DFT results

PBEsol gives cubic lutetium dihydride (shear strain of +3% between the [001] and [110] directions) (remark: without LO-TO splitting) a highest zone-center phonon frequency of 1211 cm-1. Experiment gives unstrained LuH2 (Fm-3m) a highest zone-centre phonon of 1200 cm⁻¹ (powder, Raman spectroscopy).

PBEsol gives cubic Zr3TiO (Pm-3m) a bulk modulus of 144 GPa.

HISS predicts that rhombohedral TlSbTe2 (thallium antimony telluride) (R3m) has a volume of 34.1 Å³/atom. In the lab, TlSbTe2 (R-3m) shows a volume of 32.93 Å³/atom (diffraction).

M11 predicts that rhombohedral AlBN2 (R3m) ([0001] axis strained uniaxially by +1.6%) has a calculated smallest direct gap of 10.66 eV.

HSE06 gives Ga2SeTe2 (Imm2) (at 2 GPa) a calculated band gap of 1.85 eV. Experiment gives Ga2SeTe2 (defect zincblende with ordered vacancy planes, F-43m) at ambient pressure a band gap of 1.22 eV (optical transmission and reflectance).

SevenNet-0 (machine-learned potential) gives rhombohedral LaNiAgGa (R3m) (remark: without LO-TO splitting) a highest zone-center phonon frequency of 185 cm-1.

r2SCAN+rVV10 predicts that Zn4S2SeTe (Amm2) has a volume of 22.2 Å³/atom.

LDA gives hexagonal Sr2Ag8ZnHg (P-6m2) a volume of 20.2 Å³/atom.

HSE06 gives cubic Ru7Cu (Fm-3m) a calculated band gap of 0.00 eV.

SevenNet-l3i5 (machine-learned potential) gives Mg3Ir2PtIn3 (P-62m) a volume of 18.0 Å³/atom.

HSE06 predicts that trigonal WZrS2Se2 (P3m1) (biaxially strained by +1.6% in the (0001) plane, cell otherwise fixed) has a density of states within about 0.2 eV of the Fermi level of 0.217 states/eV per atom.

rev-vdW-DF2 predicts that Te2O3F2 (P-1) (+2% biaxial strain in the (001) plane, other dimensions held) has a calculated smallest direct gap of 3.555 eV.

r²SCAN predicts that monoclinic Ir2SbAsSe2 (P21) ([001] axis strained uniaxially by -2.25%) has a lowest optical phonon at the zone centre (negative if imaginary) of 109.1 cm⁻¹, a mean electronic relative permittivity of 15.66 and a long-wavelength refractive index (mean over directions) of 3.958.

PBEsol predicts that triclinic Cs3CuF6 (P-1) (under 2 GPa) has a lowest optical phonon at the zone centre (negative if imaginary) of 39.14 cm⁻¹.

r²SCAN gives hafnon (hafnium orthosilicate) (-1.5% isotropic strain within the (001) plane) a volume of 10.6 Å³/atom. Experiment gives unstrained HfSiO4 (I41/amd) a volume of 10.73 Å³/atom (diffraction).

HSE06 predicts that monoclinic PbGe5 (Cm) has a volume of 25.8 Å³/atom.

r²SCAN predicts that tetragonal LuCoC (P42/mmc) has a density of states within about 0.4 eV of the Fermi level of 0.455 states/eV per atom, a spin polarisation near the Fermi level of -19.57 %, a highest zone-centre vibration of the computed cell of 881.7 cm⁻¹ and a largest spin moment on one atom of 1.169 μB.

HSE06 predicts that trigonal AlBP2 (P3m1) has a lowest optical phonon at the zone centre (negative if imaginary) of 85.59 cm⁻¹.

PBEsol gives tetragonal Nb3Si2 (P4/mbm) a density of states within about 0.2 eV of the Fermi level of 0.669 states/eV per atom.

MACE-MPA-0 (machine-learned potential) gives monoclinic BaSr2LaO4 (Cm) a volume of 19.1 Å³/atom.

HSE06 predicts that orthorhombic BaSnZnSb2 (Cmc21) has a volume of 31.6 Å³/atom.

GW (G₀W₀@r2SCAN) predicts that hexagonal NaBrF2 (P63/mmc) has a calculated band gap of 5.61 eV.

r²SCAN predicts that rhombohedral PbBi2HfO6 (R3) (remark: doubtful: two programs disagree under PBEsol; without LO-TO splitting) has a highest zone-center phonon frequency of 613 cm-1.

PET-OMat-S (machine-learned potential) predicts that D03 Fe3Ga has a lowest optical phonon at the zone centre (negative if imaginary) of 198.3 cm⁻¹.

BEEF-vdW gives Sr2AsCl (R-3m) a volume of 32.6 Å³/atom.

PBEsol predicts that CsTlI2 (R3m) has an elastic constant C33 of 21.04 GPa, an elastic constant C44 of 10.18 GPa, a Poisson's ratio (Hill average) of 0.334, a longitudinal speed of sound in a polycrystal of 1.978 km/s, a transverse speed of sound in a polycrystal of 0.987 km/s and an elastic Debye temperature of 91.08 K.

PET-OMat-S (machine-learned potential) gives tetragonal LiBeAs (P4/nmm) (+3% isotropic strain within the (100) plane) a volume of 15.3 Å³/atom. In experiments on unstrained LiBeAs (P4/nmm), the volume is 14.57 Å³/atom (diffraction).

BEEF-vdW gives orthorhombic BaCaNi2Ru2Ge4 (C222) a volume of 19.4 Å³/atom.

LDA predicts that tetragonal Ag5PdSn2 (I4/mmm) has a density of states within about 0.4 eV of the Fermi level of 0.337 states/eV per atom.

LDA gives orthorhombic TiMoSi (Fmmm) (remark: doubtful: it includes the strain energy of another functional's geometry) a formation energy of -0.59 eV/atom.

HSE06 gives rhombohedral KNa2BiBr6 (R3) (+1.6% isotropic strain within the (0001) plane) a volume of 35.3 Å³/atom.

LDA gives hexagonal TiNiCuAl (P63mc) a density of states within about 0.2 eV of the Fermi level of 0.565 states/eV per atom.